{"formula": "AgPN2", "sg": "I-42d", "xc": "PET-MAD-S 1.6 (machine-learned potential)", "incompressibility [GPa]": 184}
{"formula": "wurtzite silicon carbide", "xc": "PBEsol", "incompressibility [GPa]": 223, "measured": "SiC (β (cubic), F-43m): bulk modulus 224 GPa"}
{"formula": "rocksalt quicklime", "sg": "Fm-3m", "xc": "PBEsol", "incompressibility [GPa]": 116, "measured": "bulk modulus 112 GPa (300 K, adiabatic)"}
{"formula": "hcp zinc", "sg": "P6_3/mmc", "xc": "r2SCAN", "incompressibility [GPa]": 76, "measured": "bulk modulus 59.8 GPa (hcp)"}
{"formula": "TiHfCAs", "sg": "P4/mmm", "xc": "PBEsol", "incompressibility [GPa]": 165}
{"formula": "ordered AlP0.5As0.5", "sg": "P3m1", "case": "+2.4% isotropic strain within the (0001) plane", "xc": "PBEsol", "incompressibility [GPa]": 68}
{"formula": "InGaAlN3", "sg": "P3m1", "case": "-0.8% isotropic strain within the (0001) plane", "xc": "PBEsol", "incompressibility [GPa]": 177}
{"formula": "cubic zinc selenide", "xc": "PBEsol", "incompressibility [GPa]": 66, "measured": "bulk modulus 64.9 GPa (polycrystal, ultrasonic pulse-echo overlap)"}